DFT results

Compound	Space group	Case	Functional	Atomic volume [Å³ per atom]	observed
YAgOS	No. 166	-	HSE06	17.4	-
MgYRhCu	No. 216	-	r2SCAN	17.9	-
ScKS2	No. 166	-	r²SCAN0	22.9	volume 22.76 Å³/atom (292 K, diffraction)
Pt2CoAl3	No. 123	-	HSE06	13.3	-
DyRuAsO	P4/nmm	-	HSE06	16.3	volume 16.20 Å³/atom (295 K, diffraction)
Cs2K3NaH4Cl2	C2	-	r²SCAN+D4	30.1	-
Lu2NiZn	No. 38	-	HISS	20.6	-
VCoGa2	No. 123	-	HSE06	12.6	-
KCoS2	R3m	-	PBEsol	17.7	-
K2RbBiF6	No. 146	(11-20) plane strained biaxially by +1%	r2SCAN	20.9	-
BaCu2Al	No. 166	-	vdW-DF2	24.9	-
Ga2Al5P7	No. 44	-	PET-OMat-S (machine-learned potential)	20.9	-
Ag2AsS3	No. 44	-	optB88-vdW	22.8	-
Mo2Ru3Al	No. 123	-	r2SCAN	14.2	-
TiTaMo2	No. 47	-	r²SCAN+SOC	16.3	-
GeSb3	No. 166	-	PBEsol	27.3	-
In5N4P	R3m	at 20 GPa	PBEsol	15.1	-
Pb4MgS5	No. 166	-	PET-MAD-S 1.6 (machine-learned potential)	24.9	-
CsRb2TlCl6	R3	-	PET-OMat-S (machine-learned potential)	38.9	-
Ra2Fe4AsP3	No. 38	-	r²SCAN+rVV10	18.7	-
Ba2GeTe4	No. 11	-	PET-OMat-S (machine-learned potential)	39.6	-
SrAu5Zn	No. 119	-	mBEEF	19.3	-
Hf4W	I4/m	-	HSE12s	21.5	-
Pt3Au6ZnHg2	No. 35	(100) plane strained biaxially by +1%	HSE06	17.3	-